| Formula | Symmetry | experiment | Method | Result |
|---|---|---|---|---|
| NaLiTi2H2F12 | C2/c | - | HSE06 hybrid DFT | calculated lowest direct bandgap 6.87 eV |
| YSbO4 | P2/c, monoclinic | - | r2SCAN meta-GGA | calculated lowest direct bandgap 3.36 eV |
| In5Cs9Si7O26 | P1, triclinic | - | r2SCANh | calculated lowest direct bandgap 2.80 eV; ρ_calc 4.85 g/cm3; energy relative to the most stable decomposition products 71 meV per atom |
| GaLaSr2S5 | Pna21, orthorhombic | - | r2SCAN meta-GGA | calculated lowest direct bandgap 2.79 eV |
| Be4As2S | I-4m2, tetragonal | - | HSE06 hybrid DFT | calculated lowest direct bandgap 2.00 eV |
| SnBiTlO6 | P312, trigonal | - | HSE06 hybrid DFT | calculated lowest direct bandgap 1.02 eV |
| Bi4O7 | Cmcm, orthorhombic | Bi4O7 (P-1): band gap 1.82 eV (powder, UV-vis diffuse reflectance) | r2SCAN meta-GGA | calculated lowest direct bandgap 1.09 eV |
| ordered Cs0.5Rb0.5Au | I41/acd, tetragonal | - | HSE06 hybrid DFT | calculated lowest direct bandgap 1.07 eV; calculated electronic band gap Eg with SOC included 0.97 eV |
| NaAgFe2S4 | I-4 | - | HSE06 hybrid DFT | calculated lowest direct bandgap 2.26 eV |
| Ca2ZrS4 | Cmmm | - | HSE06 hybrid DFT | calculated lowest direct bandgap 2.43 eV |
| ZrHf2FeN5 | P1, triclinic | - | r2SCAN meta-GGA | calculated lowest direct bandgap 0.42 eV |
| Ir2GaLaBa3O12 | R3m, rhombohedral | - | HSE06 hybrid DFT | calculated lowest direct bandgap 1.74 eV |
| CdIn4C4H10F12 | R3m, rhombohedral | - | HSE06 hybrid DFT | calculated lowest direct bandgap 1.47 eV; calculated electronic band gap Eg with SOC included 1.19 eV |
| Na2Mn3SiO6 | P31m | - | r2SCAN+U | calculated lowest direct bandgap 2.09 eV |
| Cu4SO4Te | P4/n, tetragonal | - | r2SCAN+rVV10 | calculated lowest direct bandgap 0.21 eV |
| Ni3BeO4 | R3m, rhombohedral | - | HSE06 hybrid DFT | calculated lowest direct bandgap 3.39 eV; ρ_calc 5.87 g/cm3; energy relative to the most stable decomposition products 141 meV per atom |
| TiCs2S3 | Cmcm, orthorhombic | - | HSE06 hybrid DFT | calculated lowest direct bandgap 2.19 eV; calculated electronic band gap Eg with SOC included 2.19 eV |
| W2TiO6 | Pmn21, orthorhombic | - | r2SCAN+U | calculated lowest direct bandgap 0.63 eV |
| NiCdMg3Ca2S7 | R3m, rhombohedral | - | HSE06 hybrid DFT | calculated lowest direct bandgap 3.07 eV; ρ_calc 3.43 g/cm3; energy relative to the most stable decomposition products 70 meV per atom |
| V2O5P | C2/c, monoclinic | - | PBE0 | calculated lowest direct bandgap 2.90 eV; ρ_calc 3.97 g/cm3; energy relative to the most stable decomposition products -24 meV per atom |
| hexagonal zinc selenide | - | band gap 2.83 eV (wurtzite, 300 K, direct), density 5.266 g/cm³ (wurtzite) | HSE06 hybrid DFT | calculated lowest direct bandgap 2.38 eV; ρ_calc 5.17 g/cm3; energy relative to the most stable decomposition products -536 meV per atom |
| CdSrCs2I6 | I4/m, tetragonal | - | HSE06 hybrid DFT | calculated lowest direct bandgap 3.38 eV |
| PaCsTe3 | Pm-3m, cubic | - | HSEsol | calculated lowest direct bandgap 0.94 eV; calculated electronic band gap Eg with SOC included 0.44 eV; ρ_calc 6.18 g/cm3; energy relative to the most stable decomposition products 56 meV per atom |
| B3P3N8 | P31c | - | HSE06 hybrid DFT | calculated lowest direct bandgap 3.21 eV; ρ_calc 3.41 g/cm3; energy relative to the most stable decomposition products 137 meV per atom |